Simulation summary

According to r²SCAN, the (010) surface of SmMo₆Se₄S₄ (P1) (remark: on the SmS side of (010), next to Mo, S and Sm) has a barrier to splitting gaseous N2 in r2SCAN of 4.50 eV, an energy of N2's fragments side by side in r2SCAN of 3.13 eV and a transition-state energy for splitting N2 in r2SCAN of 4.503 eV. At the GGA-PBEsol level, the (105) surface of TaV₃C (Pnma) shows a work function of 4.43 eV. At the r²SCAN level, the (211) surface of Ho₂Rh₃Si₅ (Ibam) shows a surface energy of 1.58 J/m². According to r2SCAN, against HSE06's band edges, interstitial Cr in Sc3Ga5O12 (Ia-3d) has a defect's donor level, below the conduction-band bottom of 0.32 eV and a defect's deepest level, from the nearer band edge of 1.57 eV. According to r²SCAN, HfPd₇P₂ (I4/mmm) has a shear modulus of 60 GPa and a Young's modulus of 161 GPa. According to r2SCAN+rVV10, the (011̄2) surface of ordered KTe₀.₅S₁.₅ (P3̄) has a surface energy of 0.32 J/m². At the r²SCAN level, Ba24Hf5VO36 (P-1) shows a formation energy of -3.07 eV per atom. According to r²SCAN, Pb2O3 (P21/c) has a computed band gap of 1.41 eV. According to r2SCAN+D4, Ac4Ir2Cl (R-3m) has a formation energy of -1.10 eV per atom. At the r²SCAN level, the (131) surface of YGe3 (Cmcm) shows an adsorption energy of whole H2 in r2SCAN of -0.21 eV. According to r²SCAN, MnGa₇Ta₈F₄₈ (P1) has a volume of 16.1 Å³ per atom. According to r2SCAN+rVV10, LaZn₄ (I4/mmm) has a magnetic moment of 0.00 μB per atom. At the rev-vdW-DF2 level, Bi₂SeS₂ (R3̄m) shows a formation energy of -0.38 eV per atom. At the r²SCAN level, CoSn (P6₃/mmc) shows a shear modulus of 58 GPa and a Young's modulus of 148 GPa. According to r2SCAN+rVV10, BaTe2F10 (C2/c) has a bulk modulus of 35 GPa. According to r²SCAN, Ti₈C₃N₂ (R3̄m) has a shear modulus of 110 GPa and a Young's modulus of 277 GPa. At the a search for surface states (r2SCAN+rVV10) level, Cd₂P₃Cl (C2/c) shows a computed semilocal surface band gap of 1.46 eV. According to r²SCAN, a neutral Li vacancy in Li7O2BrCl2 (I4/mmm) (Li-rich) has a formation energy of 3.74 eV. According to r2SCAN+U, Ba₁₆PbCo₁₅O₄₈ (P1̄) has a volume of 13.6 Å³ per atom. According to HSE, Ba₁₅CaHf₄Ti₁₂O₄₈ (R3m) has a magnetic moment of 0.00 μB per atom. According to r²SCAN, a neutral N vacancy defect in Al₃TiN₄ (Pm3̄m) (N-rich growth conditions) has a formation energy of 3.73 eV. At the HSE level, Sb₂Se₂S (R3̄m) shows a computed least direct gap of 0.31 eV. Experimentally, Sb2Se2S (alloy, Pnma) has a band gap of 1.25 eV (nanostructure, optical absorption). At the the study of a defect (r2SCAN, against HSE06's band edges) level, Rh replacing Ti in Ti₂ON₂ (P1) shows a defect's formation energy in mid-gap, under the growth that favours it of 2.46 eV. At the r2SCAN+rVV10 level, Ba₃Sn₂P₄ (P2₁/c) shows a magnetic moment of 0.00 μB per atom. At the r²SCAN level, TaPd₅ (C2/m) shows a volume of 15.1 Å³ per atom. At the HSE06 with spin-orbit coupling level, Al₂BiP (I4̄2d) shows an overall share of the valence edge's spins on one axis in HSE06 of 50 %, a spin splitting at the conduction edge in HSE06 of 0.000 meV, a linear coefficient of the conduction edge's spin splitting in HSE06 of 0.00 eV Å, a share of Rashba's pattern in the conduction edge's spins in HSE06 of 0.00 %, a valley splitting of the valence edge in HSE06 of 0.000 meV and an excess of the least direct gap over the band gap with spin-orbit coupling in HSE06 of 0.00 eV. According to RPBE, the (202̄1) surface of ScCo₆As₄ (P6̄m2) has an adsorption energy of N by RPBE of -0.65 eV. According to r²SCAN, the (011) surface of Ti₃SiC (Cmcm) has a work function of 3.83 eV. According to r2SCAN+rVV10, the (010) surface of Zr₂TiN₂ (C2/m) has a work function of 3.47 eV. At the the study of adsorption in the RPA (on RPBE's orbitals and structures) level, the (0001) surface of Nb₇Ni₆ (R3̄m) shows an energy of CO on one atom less that at its best other site, in the RPA of 1.01 eV. According to GGA-PBEsol, LaScSi (I4/mmm) has a mean surface energy of the equilibrium shape of 1.01 J/m², a share of the equilibrium shape on its main form of face of 39 %, a flatness of the equilibrium shape of 1.61, an elongation of the equilibrium shape of 1, a sphericity of the equilibrium shape of 0.89 and a formation energy of a 5 nm particle of -0.427 eV per atom. At the HSE level, ZnBeTe₂ (P4̄m2) shows a computed least direct gap of 2.81 eV and a computed band gap with spin-orbit coupling of 2.24 eV.